Na2Be(N3)N (space group P21/c) was studied in r2SCAN meta-GGA, where its electronic dielectric constant equals 3.12, its frequency of the lowest-lying optical mode equals 31 cm-1 and its frequency of the highest optical mode at the Γ point (LO–TO splitting included) equals 2197 cm-1. Within r2SCAN meta-GGA, copper diphosphide (CuP₂) (space group #14) is found to have an electronic dielectric constant of 14.52, a lowest optical phonon frequency ω_opt(Γ) of 88 cm-1 and a frequency of the highest optical mode at the Γ point (LO–TO splitting included) of 491 cm-1. As measured, CuP2 (monoclinic, P21/c) has an electronic permittivity of 10.5 (film, 300 K, spectroscopic ellipsometry). NaScS₂ (space group #166) was studied in r2SCAN meta-GGA, where its electronic dielectric constant equals 5.50. Within r2SCAN meta-GGA, potassium bromate (KBrO₃) (space group #160) is found to have an electronic dielectric constant of 2.80, a lowest optical phonon frequency ω_opt(Γ) of 98 cm-1, a frequency of the highest optical mode at the Γ point (LO–TO splitting included) of 806 cm-1 and a mean polar phonon frequency of 120 cm-1.